Simulation summary

1T-HfSe2 (P-3m1), +0.8% uniaxial strain along [1-100] by r2SCAN+D3(BJ) => calculated smallest direct gap 1.723 eV; vs expt.: unstrained HfSe2 (1T, P-3m1): smallest direct gap = 2.02 eV (reflectivity)
Ag2 Ca1 Ge1 S4 (I222), +1.5% [100] uniaxial strain by DFT (PBEsol) (remark: doubtful: the gap is so narrow that the bands may be crossed or inverted) => calculated smallest direct gap 0.297 eV
Bi1 Sc3 Se6 (Pm) by rVV10 => calculated smallest direct gap 1.349 eV
TlSnBr3 (R-3), on the lattice of TlSnCl3 by r2SCAN0 => calculated smallest direct gap 4.163 eV
Ca1 Nb1 O6 Sb1 (Cm) by hybrid DFT (HSE06) => calculated smallest direct gap 4.660 eV
La1 Rh1 Te1 (F-43m), in the ScRhTe lattice by rev-vdW-DF2 => calculated smallest direct gap 1.281 eV
Rb1 Rh1 S2 (P-3m1) by r2SCANh => calculated smallest direct gap 2.260 eV
B5 P4 Sb1 (Imm2) by M06-SX => calculated smallest direct gap 1.308 eV
Ag1 Al1 Cl6 Cs2 (Fm-3m) by hybrid DFT (HSE06) => calculated smallest direct gap 3.755 eV
As2 S1 Te2 (R-3m), P = 2 GPa by HSE06+D3(BJ) => calculated smallest direct gap 0.742 eV
Ga1 Mg1 Rh1 Ti1 (F-43m) by evGW0@r2SCAN => calculated smallest direct gap 1.576 eV
Ag1 As1 Ga2 Se2 (I-4m2) by r2SCAN+SOC => calculated smallest direct gap 0.285 eV
Ba3 Bi2 Ca3 H3 Sb1 (R32) by HSE03 => calculated smallest direct gap 1.077 eV
Cd1 N6 (C2), P = 5 GPa by hybrid DFT (HSE06) => calculated smallest direct gap 2.708 eV
P1 S2 Se2 Tl1 (P1), in the InPS2Se2 lattice by r2SCAN+SOC => calculated smallest direct gap 1.415 eV
BaMg2N2 (P-3m1) by DD-RSH-CAM => calculated smallest direct gap 2.469 eV
Al1 In1 Sr1 Te4 (P4/nbm) by r2SCANh+SOC => calculated smallest direct gap 1.670 eV
Cd2 Mg2 Se1 Te3 (R3m) by DFT (r2SCAN) => calculated smallest direct gap 1.270 eV
Lu2 O7 Sn2 (Fd-3m) by hybrid DFT (HSE06) => calculated smallest direct gap 4.421 eV
As1 Cs1 Zn1 (P-6m2) by hybrid DFT (HSE06) => calculated smallest direct gap 1.083 eV
In2Al3N5 (R-3m), at 7.5 GPa by DD-PBE0 => calculated smallest direct gap 3.823 eV
Al2 As3 Ga2 P1 (Fmm2), biaxially strained by +1.5% in the (001) plane by hybrid DFT (HSE06) => calculated smallest direct gap 1.920 eV
Cu1 La1 Mg1 P2 (P3m1) by PBE0 => calculated smallest direct gap 2.505 eV
Al2 As1 Ga2 Sb3 (Cm), in the Ga2Al2PSb3 lattice by hybrid DFT (HSE06) => calculated smallest direct gap 1.187 eV